DFT results

According to DFT (LDA), chrysene (C18H12) (P = 2 GPa) has a harmonic average of the effective mass of holes over crystal directions of 1.647 m₀.
According to DFT (LDA), Ge2N2O [Cmc21] (uniaxial ε_[010] = +2%, ε⊥ = 0) (remark: doubtful) has a harmonic average of the effective mass of holes over crystal directions of 1.741 m₀.
According to DFT (r2SCAN), tetragonal CsPbBr3 (uniaxial ε_[001] = -3%, ε⊥ = 0) has a harmonic average of the effective mass of holes over crystal directions of 0.209 m₀, an energy difference ΔE with respect to the unstrained lattice of 6.633 meV/atom and a uniaxial stress (tension positive) of -1.758 GPa. Experimentally, unstrained CsPbBr3 (Pnma) has a hole mass of 0.26 m_e (angle-resolved photoelectron spectroscopy).
At the LMBJ level, In2Sc3GaN6 [Pm] shows a harmonic average of the effective mass of holes over crystal directions of 0.559 m₀.
At the DFT (r2SCAN) level, 3R delafossite YCuO2 (remark: doubtful) shows a harmonic average of the effective mass of holes over crystal directions of 3.046 m₀.
At the rVV10 level, C6H12N2O4Sn [C2/c] (remark: doubtful) shows a harmonic average of the effective mass of holes over crystal directions of 4.464 m₀.
According to DFT (r2SCAN), V2O5 [Pbam] (on the lattice of Ta2O5) (remark: doubtful) has a harmonic average of the effective mass of holes over crystal directions of 5.570 m₀.
At the rev-vdW-DF2 level, PdSiSe3 [C2/m] shows a harmonic average of the effective mass of holes over crystal directions of 1.361 m₀.
According to DFT (r2SCAN), BeAs2 [C2/c] (under biaxial strain of -1.6% in the (001) plane) has a harmonic average of the effective mass of holes over crystal directions of 0.199 m₀, an energy difference ΔE with respect to the unstrained lattice of 4.687 meV/atom and an average in-plane stress (tensile positive) of -2.506 GPa.
According to DFT-PBEsol, K2MgZrSe3S [P1] has a harmonic average of the effective mass of holes over crystal directions of 0.565 m₀ and an E − E(Pm ordering) of 4.392 meV/atom.
At the DFT (r2SCAN) level, AlGaP2Te4Se4 [P1] (uniaxial strain ε = +1% along [100]) (remark: doubtful) shows a harmonic average of the effective mass of holes over crystal directions of 0.568 m₀.
At the r²SCAN+D3(BJ) level, C14H16N2O6 [P-1] (P = 4 GPa) (remark: doubtful) shows a harmonic average of the effective mass of holes over crystal directions of 2.446 m₀.
At the DFT-PBEsol level, Tl2YBiS4 [P2/m] shows a harmonic average of the effective mass of holes over crystal directions of 0.391 m₀, a Voigt–Reuss–Hill shear modulus of 26.48 GPa, an aggregate Young's modulus Y (VRH) of 67.49 GPa, a VRH Poisson's ratio of 0.274 and a longitudinal wave speed cL in a polycrystal of 3.551 km/s.
At the DFT (r2SCAN) level, wurtzite BeO [P63mc] (-2.4% uniaxial strain along [1-100]) shows a harmonic average of the effective mass of holes over crystal directions of 1.111 m₀, an energy difference ΔE with respect to the unstrained lattice of 5.466 meV/atom and a uniaxial stress (tension positive) of -10.18 GPa.
According to hybrid DFT (HSE06), CaZrWO6 [P312] (remark: doubtful) has a harmonic average of the effective mass of holes over crystal directions of 4.035 m₀.
According to DFT (r2SCAN), Bi2Si2O7 [C2/m] (under biaxial strain of -0.5% in the (001) plane) has a harmonic average of the effective mass of holes over crystal directions of 0.924 m₀, an energy difference ΔE with respect to the unstrained lattice of 0.364 meV/atom and an average in-plane stress (tensile positive) of -0.807 GPa.
At the WC level, TlHgF3 [Pm-3m] (remark: doubtful) shows a harmonic average of the effective mass of holes over crystal directions of 0.841 m₀.
According to MS-B86bl, NaAg2AlF6 [Fm-3m] (remark: doubtful) has a harmonic average of the effective mass of holes over crystal directions of 3.552 m₀.
At the DFT-PBEsol level, a sheet of C3NH5Cl (remark: doubtful: two programs disagree under PBEsol) shows a harmonic average of the effective mass of holes over crystal directions of 2.781 m₀.
At the SCC-DFTB+LJ (tight binding) level, C22H24S2 [P-1] (P = 3 GPa) (remark: doubtful) shows a harmonic average of the effective mass of holes over crystal directions of 7.829 m₀.
According to hybrid DFT (HSE06), LuScH4F2 [I4/mmm] (remark: doubtful) has a harmonic average of the effective mass of holes over crystal directions of 0.651 m₀.
According to DFT (r2SCAN), Zn3InAlSe6 [R3] (+3% biaxial strain in the (0001) plane) has a harmonic average of the effective mass of holes over crystal directions of 0.499 m₀, a median of the optical transition energies of 5.623 eV, an energy difference ΔE with respect to the unstrained lattice of 12.04 meV/atom and an average in-plane stress (tensile positive) of 2.487 GPa.
At the DFT-PBEsol level, AgAlS2 [P3m1] (sheared by +1.5% between the [1-100] and [0001] axes) (remark: doubtful) shows a harmonic average of the effective mass of holes over crystal directions of 0.688 m₀.
According to DFT-PBEsol, Pb4ZnSe4Te [P3m1] (remark: doubtful) has a harmonic average of the effective mass of holes over crystal directions of 0.520 m₀.
At the rev-vdW-DF2 level, CaPbZn2O2S2 [P3m1] shows a harmonic average of the effective mass of holes over crystal directions of 0.522 m₀, a Voigt–Reuss–Hill shear modulus of 31.24 GPa, an aggregate Young's modulus Y (VRH) of 81.86 GPa, a c11 of 120.3 GPa and a c12 of 54.44 GPa.
At the DFT-PBEsol level, Cu2CdGeS3Se [Cm] (remark: doubtful: the gap is so narrow that the bands may be inverted) shows a harmonic average of the effective mass of holes over crystal directions of 1.042 m₀.
At the EV93 level, Si2H2Cl4 [P21/c] (remark: doubtful) shows a harmonic average of the effective mass of holes over crystal directions of 6.471 m₀.
At the hybrid DFT (HSE06) level, BaSrYVO6 [I-4] (remark: doubtful: two programs disagree under PBEsol) shows a harmonic average of the effective mass of holes over crystal directions of 1.947 m₀.
At the TASK level, C10H34N4Li2O22P4 [P-1] (remark: doubtful) shows a harmonic average of the effective mass of holes over crystal directions of 6.076 m₀.
At the mTASK level, ScAgSe2 [C2/m] shows a harmonic average of the effective mass of holes over crystal directions of 0.380 m₀.
According to DFT (r2SCAN), high tridymite (SiO2) (sheared by +1.5% between the [11-20] and [0001] axes) (remark: doubtful) has a harmonic average of the effective mass of holes over crystal directions of 1.471 m₀.
At the r²SCAN+D3(BJ) level, AlInS3 [R3m] shows a harmonic average of the effective mass of holes over crystal directions of 0.654 m₀.